DFT results

| formula | space group | system | theory | remark | computed energy band gap [eV] | experiment |
|---|---|---|---|---|---|---|
| MgPb4Se2Te3 | I4mm | - | HISS | - | 1.0 | - |
| NbPtSnTe6 | R3 | -1% biaxial strain in the (0001) plane | hybrid DFT (HSE06) | - | 0.0 | - |
| NiAs-type aluminium arsenide | - | -1% uniaxial strain along [0001] | HSEsol+SOC | - | 0.0 | unstrained AlAs (phase not stated): band gap = 2.23 eV (4 K, indirect) |
| O4WZn2 | C2/c | - | hybrid DFT (HSE06) | - | 2.0 | - |
| CoHf4 | Ibam | - | DFT (PBEsol) | - | 0.0 | - |
| Hf2S3Te | P3m1 | - | DFT-LDA | - | 0.0 | - |
| Pb3S4Zn | P-43m | on the lattice of Pb3ZnSe4 | DFT-LDA | doubtful: the gap is so narrow that the bands may be crossed or inverted | 0.1 | - |
| BaBiNaS3 | P21/m | on the lattice of BaAgBiS3 | DFT (r2SCAN) | - | 1.9 | - |
| HgPb3Se2Te2 | R3m | - | DFT-LDA | - | 0.6 | - |
| Na4O5Te | I4 | +1% biaxial strain in the (110) plane | DFT (r2SCAN) | - | 2.3 | - |
| vacancy-ordered double perovskite rubidium hexachloroplatinate(IV) | - | +0.5% biaxial strain in the (001) plane | MS-PBEl | - | 2.2 | - |
| FeLaSe3 | Pnma | spins ferromagnetic | hybrid DFT (HSE06) | - | 0.0 | - |
| AgHoO2 | R-3m | - | hybrid DFT (HSE06) | not the ground state | 2.4 | - |
| Al3Hf3PdRh2 | P-62m | -1% biaxial strain in the (0001) plane | LAK | - | 0.0 | - |
| Ga2Al2PAs3 | P3m1 | -1% uniaxial strain along [0001] | LC-ωPBE | - | 6.2 | - |
| H-type lanthanum pyrosilicate | - | - | hybrid DFT (HSE06) | - | 6.9 | - |
| Cu2PdSc2 | I4/mmm | - | HISS | - | 0.0 | - |
| Ge4SeTe3 | Cm | -3.6% biaxial strain in the (001) plane | HSE12 | - | 0.5 | - |
| Au4Zr | I4/m | -1% biaxial strain in the (001) plane | DFT (PBEsol) | - | 0.0 | - |
| Cd2K2SSeTe | Cm | - | PBE0 | - | 2.8 | - |
| C10H6Cl2N2S2 | P-1 | at 4 GPa | DD-r2SCANH | - | 4.0 | - |
| Al5Co2Cu2Ni | Cm | - | DFT (PBEsol) | - | 0.0 | - |
| Sm-type metallic lithium | - | - | hybrid DFT (HSE06) | - | 0.0 | band gap = 0 eV (a metal, no gap) |
| Ge5Se3Te2 | C2/m | at 1.5 GPa | B1WC | - | 0.5 | - |
| As2K2Si | Ibam | - | mBJ | - | 1.9 | - |
| C6H2B2Cl2O4 | P-1 | at 4 GPa | DD-RSH-CAM | - | 5.5 | - |
| carbon diselenide (CSe2) | Pnma | at 8 GPa | B1WC | - | 1.6 | - |
| Lu2O7Pt2 | Fd-3m | -3.6% biaxial strain in the (111) plane, other dimensions held | DFT (PBEsol) | - | 1.7 | - |
| carbon dioxide (CO2) | Pa-3 | at 6 GPa | DD-RSH-CAM | - | 12.4 | - |
| strontium indium oxide (SrIn2O4) | C2/m | on the lattice of SrBi2O4 | DFT-LDA | - | 0.5 | unstrained SrIn2O4 (tunnel structure, Pnma): band gap = 3.6 eV |
| Ge2LuO7Sc | C2 | - | hybrid DFT (HSE06) | - | 5.9 | - |
| CsAuZnSe2 | Cmme | - | evGW0@r2SCAN | - | 3.1 | - |